First-principles data

Formula; Symmetry; Case; experiment; Theory; Remark; Result
HfScB4; Immm, #71; -; -; PBEsol; -; volume 10 Å³ per atom
RhIr7; Fm-3m, #225; -; -; HSE06; doubtful: it includes the strain energy of another functional's geometry; formation energy 0.0 eV per atom
Al5InAs6; R3, #146; -; -; LDA; -; calculated band gap 1.5 eV
RuHf2N3; Immm, #71; with the lattice vectors of Hf2NbN3; -; r²SCAN; without LO-TO splitting; highest zone-center phonon frequency 591 cm⁻¹
WVNbTi; F-43m, #216; at 1.5 gigapascals; -; MACE-MPA-0 (machine-learned potential); -; lowest optical phonon at the zone centre (negative if imaginary) 155.6 cm⁻¹
Mg2SrN2; P-3m1, #164; -0.75% [1-100] uniaxial strain; -; PBEsol; -; calculated band gap 1.8 eV
Ag2S3Mo3O16; C2, #5; -; -; PBEsol; -; formation energy -1.4 eV per atom
Al3PAsSb; P3m1, #156; (11-20) biaxial strain, ε = +1.6%; -; B3PW91; -; calculated band gap 1.5 eV
InGeTe2; R-3m, #166; (0001) biaxial strain, ε∥ = +3%, ε⊥ = 0; -; HSE06; -; "density of states within about 0.2 eV of the Fermi level 0.400 states/eV per atom; mean Fermi velocity 8.015 10⁵ m/s; energy relative to the unstrained cell 16.82 meV/atom; mean in-plane stress, positive in tension 2.967 GPa"
W4La2SiGe3C2; I4mm, #107; -0.8% [110] uniaxial strain; -; r²SCAN; -; mean transverse strain 0.172 %
monoclinic nickel diphosphide; -; -; band gap = 0.5 eV (monoclinic, polycrystal, thermal gap extrapolated to 0 K, resistivity vs temperature); HSE06; doubtful: the step to a band edge, which was taken from another method's bands, may not hold here; calculated band gap 1.0 eV
Tl2Na2TiTe4; C222; -; -; r²SCAN; doubtful; mean electron effective mass 1.68 electron masses
SnGe4; Imma, #74; (100) biaxial strain, ε = -1.2%; -; PBEsol; -; lowest optical phonon at the zone centre (negative if imaginary) 45.80 cm⁻¹
SnSi3S4Te4; P1, #1; -; -; rVV10; -; "highest zone-centre vibration of the computed cell 520.8 cm⁻¹; energy of mixing from SiSTe and SnSTe in the P21/c structure 2.598 meV/atom"
Ra3Sr3S2O4; P-1; -; -; r²SCAN+D3(BJ); -; highest zone-centre vibration of the computed cell 371.8 cm⁻¹
BaLaCuO4; I4mm; +3% biaxial strain in the (001) plane, other dimensions held; -; HLE17; -; calculated band gap 0.0 eV
selenium dioxide; P42/mbc, #135; +0.75% shear, axes [110] and [001]; -; HSE06+D3(BJ); -; "calculated smallest direct gap 5.458 eV; energy relative to the unstrained cell 0.022 meV/atom; shear stress 0.061 GPa"
SnK2SeTe; P21/m, #11; -; -; BEEF-vdW; -; volume 42 Å³ per atom
Al4CuRu; R-3m, #166; -; -; r²SCAN; -; "resistivity from phonons at 300 K (in the basal plane) 14.87 μΩ cm; resistivity from phonons at 300 K (along c) 40.06 μΩ cm; electron-phonon coupling constant λ 0.535; electrons' mean free path at 300 K 7.390 nm"
VMgCaI6; P312, #149; (0001) biaxial strain, ε = -1%; -; r²SCANh; -; net magnetic moment 0.3 μB per atom
A15 Nb3Ge; Pm-3n; -; volume = 17.25 Å³/atom (diffraction); r²SCAN; -; volume 17 Å³ per atom
Pt2Si; I4/mmm; -; -; PBEsol; -; "resistivity times mean free path, ρλ (in the basal plane) 16.89 10⁻¹⁶ Ω m²; resistivity times mean free path, ρλ (along c) 6.147 10⁻¹⁶ Ω m²"
Sn2ZrO6; P-31m, #162; -; -; rigid-ion Morse (force field); without LO-TO splitting; highest zone-center phonon frequency 818 cm⁻¹
RuRh3Al4; Pmmm; -; -; PBEsol; -; volume 13 Å³ per atom
AlZn2YMg; I-4m2, #119; with the lattice vectors of MgYZn2In; -; PBEsol; -; lowest optical phonon at the zone centre (negative if imaginary) 95.32 cm⁻¹
Ca2Mn4PbGe3; Amm2; -; -; r²SCAN; doubtful; "shear modulus (Hill average) 32.84 GPa; Young's modulus (Hill average) 83.11 GPa; Poisson's ratio (Hill average) 0.265; longitudinal speed of sound in a polycrystal 4.229 km/s; transverse speed of sound in a polycrystal 2.390 km/s; elastic Debye temperature 287.1 K"
SnPb3SeTe3; P4/mmm, #123; -; -; LDA; -; volume 30 Å³ per atom
BiTeF; R-3m, #166; -; -; PET-MAD-S 1.6 (machine-learned potential); -; lowest optical phonon at the zone centre (negative if imaginary) -131.1 cm⁻¹
CoCuAg8; Cmmm; -; -; r²SCAN; not the ground state; formation energy 0.1 eV per atom
ZnSc2SnN4; I-4; -; -; HSE06; -; calculated band gap 3.3 eV
SnSi6C7; I-4m2, #119; -; -; r²SCAN; -; formation energy -0.1 eV per atom
Al4GaP5; I-4, #82; -; -; PBEsol; -; calculated band gap 1.5 eV